Simulation summary

MnIr₂ (Cmmm, #65) | LDA (remark: doubtful) | formation energy from the elements: -0.11 eV/atom
YAgTe₂ (P4̄2₁m, #113) | rev-vdW-DF2 (remark: doubtful: it includes the strain energy of another functional's geometry) | formation energy from the elements: -0.92 eV/atom
Ta2V3C2N3 (P3m1) | SevenNet-l3i5 (machine-learned potential) | formation energy from the elements: -0.72 eV/atom
RhAl (P4/mmm, #123) | r²SCAN | formation energy from the elements: -1.17 eV/atom; vs lab value: RhAl (Pm-3m): formation enthalpy -212.7 kJ/mol (powder, direct synthesis calorimetry)
NbNi₃ (Pm3̄m, #221) | optPBE-vdW | formation energy from the elements: -0.16 eV/atom; vs lab value: NbNi3 (δ): formation enthalpy -130 kJ/mol
ordered GaAs₀.₈₇₅Sb₀.₁₂₅ (P4̄m2, #115) | GGA-PBEsol | formation energy from the elements: -0.28 eV/atom
Cd₅SSe₂Te₂ (R3m, #160) | HSE06 | formation energy from the elements: -0.50 eV/atom
Mg4IrCu3 (P4/mmm) | r2SCAN+SOC | formation energy from the elements: -0.14 eV/atom
NbTaW2Si2 (Fmm2) | WC (remark: doubtful: it includes the strain energy of another functional's geometry) | formation energy from the elements: -0.38 eV/atom
La2AgC (R-3m) | mBEEF | formation energy from the elements: -0.22 eV/atom
ordered Cs₁.₅Li₁.₅P (R3̄m, #166) | WC | formation energy from the elements: -0.54 eV/atom
LaCo2Ag (P4/mmm) | GGA-PBEsol | formation energy from the elements: 0.30 eV/atom